Compound; Space group; System; observed; Theory; Remark; Result
orthorhombic Ge4ZrNbTi2O16; I222, orthorhombic; -; -; MACE-MPA-0 (machine-learned potential); -; "polycrystalline shear modulus in the Voigt-Reuss-Hill approximation 55.20 GPa; Young's modulus (Voigt–Reuss–Hill average) 148.5 GPa; highest zone-center phonon frequency of the computed cell 774.9 1/cm; energy of mixing ΔE_mix (reference states: Ge2ZrTiO8 and Ge2NbTiO8, both in space group C222) -18.60 meV/atom; Poisson's ratio νH in the Hill approximation 0.345; polycrystalline longitudinal sound velocity 7.054 km s⁻¹"
chalcopyrite GaLiSe2 (110); -; t_film = 8.3 Å; -; DFT (r2SCAN); -; VBM depth below vacuum 6.31 eV
rhombohedral Cd2NF (11-20); R-3m, rhombohedral; t_film = 5.2 Å; -; DFT-PBEsol; -; "average nearest-neighbour interatomic distance 2.246 angstrom; film thickness t from the outermost nuclear positions 3.343 angstrom; minimum atomic pair distance r_min 2.159 angstrom"
monoclinic NiCoHfSi2; C2/m, monoclinic; -; -; MACE-MPA-0 (machine-learned potential); -; "polycrystalline shear modulus in the Voigt-Reuss-Hill approximation 86.44 GPa; Young's modulus (Voigt–Reuss–Hill average) 222.2 GPa; Poisson's ratio νH in the Hill approximation 0.285; polycrystalline longitudinal sound velocity 5.774 km s⁻¹; polycrystalline transverse sound velocity 3.165 km s⁻¹; θD^el 440.6 K"
SnGeSe2; Pmc21; sheet, 3 layers; -; DFT (LDA); doubtful; VBM depth below vacuum 5.01 eV
rhombohedral ordered Ge0.5Si2.5N4; R-3m, rhombohedral; point defect In_Ge, 1 of 4 replaced; -; DFT-PBE; doubtful; "total magnetization of the cell 0.404 Bohr magnetons; maximum local spin moment 0.031 Bohr magnetons"
In2Ga2PSbAs2; C2; -; -; revPBE; doubtful: it includes the strain energy of another functional's geometry; energy of mixing ΔE_mix (reference states: In2Ga2PAs3 and In2Ga2PSb3, both in space group C2) 6.424 meV/atom
tetragonal ordered Cd0.5Zn0.5Se; P-4m2, tetragonal; -; Cd0.5Zn0.5Se (alloy, F-43m): band gap = 2.1 eV (experimental value quoted from Adachi's 2009 compilation); PW91; -; "calculated width of the largest electronic gap close to EF 0.960 eV; calculated ε(lowest unoccupied) − ε(highest occupied) 0.960 eV"
anatase HfO2 (001); -; t_film = 5.2 Å; HfO2 (phase not stated): electron affinity = 2.7 eV; DFT-PBEsol; -; electron affinity (EA) 2.01 eV
orthorhombic TiSi; Cmmm, orthorhombic; -; TiSi (orthorhombic, Pnma): density = 4.34 g/cm³ (printed as specific gravity); DFT-PBE; -; "cell length a 3.645 angstrom; unit-cell parameter b 4.231 angstrom; lattice parameter c 3.802 angstrom; density ρ 4.302 g/cm³; average nearest-neighbour interatomic distance 2.634 angstrom; minimum atomic pair distance r_min 2.634 angstrom"
trigonal ordered TaSe1.5Te0.5; P3m1, trigonal; point defect As_Se (site 2 of 6), 1 of 18 replaced; -; PBE+D3(BJ); -; substitution energy 0.97 eV
hexagonal ordered Mo0.5W0.5S2; P-6m2, hexagonal; point defect Sb_Mo, 1 of 4 replaced; -; B3LYP; doubtful; "total magnetization of the cell 0.500 Bohr magnetons; maximum local spin moment 0.115 Bohr magnetons"
orthorhombic ordered MnP0.5As0.5 (010); Pmc2_1, orthorhombic; t_film = 5.9 Å; -; DFT-PBEsol; -; magnetization M 1.04 Bohr magnetons per atom
alpha-GeTe; R3m; Bi substituting for Te, under +1% of biaxial strain in the (0001) plane, 1 in 16; undoped GeTe (R3m): optical gap = 0.8 eV (crystalline, approximate absorption edge, probably Burstein-shifted above the true gap); DFT-PBEsol; -; "calculated width of the largest electronic gap close to EF 0.243 eV; calculated ε(lowest unoccupied) − ε(highest occupied) 0.000 eV"
monoclinic Ni2Fe5 (100); C2/m, monoclinic; t_film = 12.2 Å; -; WC; -; magnetization M 1.92 Bohr magnetons per atom
monoclinic ordered Sn0.2Si0.7Ge0.1; Cm, monoclinic; -; -; MACE-MPA-0 (machine-learned potential); -; "polycrystalline longitudinal sound velocity 5.778 km s⁻¹; polycrystalline transverse sound velocity 3.049 km s⁻¹; θD^el 355.3 K"
tetragonal NbTiO4 (100); I-4m2, tetragonal; t_film = 7.8 Å; -; DFT (r2SCAN); -; surface energy σ 0.80 J m⁻²
trigonal GeBi4Te7; P-3m1, trigonal; neutral point defect Ge_i, 36-site supercell; -; DFT (r2SCAN); doubtful: the moment doesn't fit the electron count, so bands are partly filled on this k-mesh; "total magnetization of the cell 0.862 Bohr magnetons; maximum local spin moment 0.079 Bohr magnetons"
MoWO6; P4mm; -; -; HSE06@PBE; -; calculated bandgap energy 1.81 eV
tetragonal ordered Ge0.75Si0.25; P-4m2, tetragonal; neutral point defect V_Ge (next to 2 Ge and 2 Si), 32-site supercell; -; DFT-PBEsol; -; calculated ε(lowest unoccupied) − ε(highest occupied) 0.000 eV
orthorhombic ordered Sn0.5Ge0.25Si0.25; Pmm2, orthorhombic; in-plane biaxial strain of +0.5%, (001)-oriented, i.e. {001} in the tetragonal setting; -; optB88-vdW; -; near-Fermi-level density of states (DOS, window half-width ≈ 0.4 eV) 0.116 states/eV per atom
monoclinic Mo3Nb2; C2/m, monoclinic; -; Nb0.4Mo0.6 (alloy, bcc, Im-3m): Debye temperature = 429.4 K (calorimetric); PET-MAD-S 1.6 (machine-learned potential); -; "polycrystalline shear modulus in the Voigt-Reuss-Hill approximation 67.88 GPa; Young's modulus (Voigt–Reuss–Hill average) 177.8 GPa; Poisson's ratio νH in the Hill approximation 0.309; polycrystalline longitudinal sound velocity 5.096 km s⁻¹; polycrystalline transverse sound velocity 2.677 km s⁻¹; θD^el 349.4 K"
cubic Al3BN4; P-43m, cubic; -; -; rev-vdW-DF2; -; formation energy -1.34 eV atom⁻¹
cubic Ni6PtFe; Fm-3m, cubic; -; -; DFT (LDA); doubtful: it includes the strain energy of another functional's geometry; energy of mixing ΔE_mix (reference states: PtNi3 and FeNi3, both in space group Pm-3m) 17.02 meV/atom
monoclinic Bi2Na2S3Te (010); Cm, monoclinic; t_film = 4.2 Å; -; DFT (LDA); -; electron affinity (EA) 3.18 eV
orthorhombic NiPtSi2 (100); Pmn2_1, orthorhombic; t_film = 3.5 Å; -; rVV10; doubtful: it includes the strain energy of another functional's geometry; surface energy σ 1.70 J m⁻²
Ta3Nb; Cmmm; -; -; PET-OMAD-S (machine-learned potential); -; atomic volume 17.6 Å3/atom
orthorhombic ordered Ge0.5Si0.5O2; Cmmm, orthorhombic; point defect N_O (next to 1 Ge and 2 Si), doped with 12.5% nitrogen and biaxially strained by +2% in the (001) plane (tetragonal {001}); -; DFT-PBEsol; doubtful; maximum local spin moment 0.306 Bohr magnetons
rhombohedral ZrSiC2; R3m, rhombohedral; -; -; SevenNet-l3i5 (machine-learned potential); -; bulk modulus B0 151 GPa
monoclinic SnGeS2Se2; Cm, monoclinic; 2D form, 2 monolayers; -; PBE+D3(BJ); -; cleavage energy Ecl 0.39 J m⁻²
rhombohedral ordered Ta0.5Nb0.5C (11-20); R-3m, rhombohedral; t_film = 6.2 Å; -; DFT (LDA); -; near-Fermi-level density of states (DOS, window half-width ≈ 0.2 eV) 0.398 states/eV per atom
monoclinic BiSb5Se3Te6; Cm, monoclinic; 2D form, 1 layer thick; -; PBE+D3(BJ); -; electron affinity (EA) 4.27 eV